At the DFT-PBEsol level, a neutral lanthanum vacancy in intermetallic La2Pt3IrSn4 in C222 (30-atom host supercell) shows a density of states within about 0.4 eV of the Fermi level of 0.565 states/eV per atom.
According to r2SCANh, tantalum replacing nickel in wolframite-type MoNiO4 (1/4 substitution) (remark: not the ground state; doubtful) has a computed widest gap near the Fermi level of 1.212 eV, a computed gap between filled and empty levels of 0.000 eV, a net spin moment of the cell of 3 μB and a largest spin moment on one atom of 1.656 μB. When undoped MoNiO4 (P2/c) is measured, the band gap is 1.7 eV (polycrystal, 295 K, optical reflectance edge).
At the DFT-HSE06 level, chlorine replacing sulfur (5-fold site) in Ba2SiO2S2 in P21/m (1/8 substitution) shows a computed widest gap near the Fermi level of 2.061 eV, a computed gap between filled and empty levels of 2.061 eV, a net spin moment of the cell of 1 μB and a largest spin moment on one atom of 0.101 μB.
At the MACE-MPA-0+D3(BJ) (machine-learned potential) level, In8TeS2Se5 in Pm shows a volume of 30 Å³/atom.
According to HSE12s, the (11-20) surface of Hf4C2AsTe in P-6m2 (8.6 Å thick layer) has a work function of 3.9 eV.
According to DFT-HSE06, germanium replacing nickel in Cu3Au-type SnNi3 (1/24 substitution) (remark: doubtful: it includes the strain energy of another functional's geometry) has a substitution energy of 0.3 eV.
According to r2SCAN+D3(BJ), La4CSe3 in P2/c has a density of states within about 0.4 eV of the Fermi level of 0.384 states/eV per atom.
According to DFT-r2SCAN, Ni3AgSn2Sb (nickel silver tin antimonide) in Cm has a volume of 17 Å³/atom.
According to DFT-PBEsol, Sc6N5 (scandium nitride) in C2/m has a formation energy of -1.9 eV/atom.
According to DFT (LDA), RbGeVCl6 in P312 (remark: doubtful: it includes the strain energy of another functional's geometry) has a formation energy of -1.6 eV/atom.
At the DFT-PBEsol level, a neutral Zn-on-Mg antisite in MgCdZn2O4 in P-42m (32-atom cell, from the pure elements) shows a formation energy of 2.4 eV.
According to SOGGA11, Pb substituting for Bi in Y3Sc3RuBi2 in P31m (1 in 6) (remark: doubtful: the average over energy may be far from the value at the Fermi level itself, and can even change the other way) has a density of states within about 0.4 eV of the Fermi level of 0.929 states/eV per atom.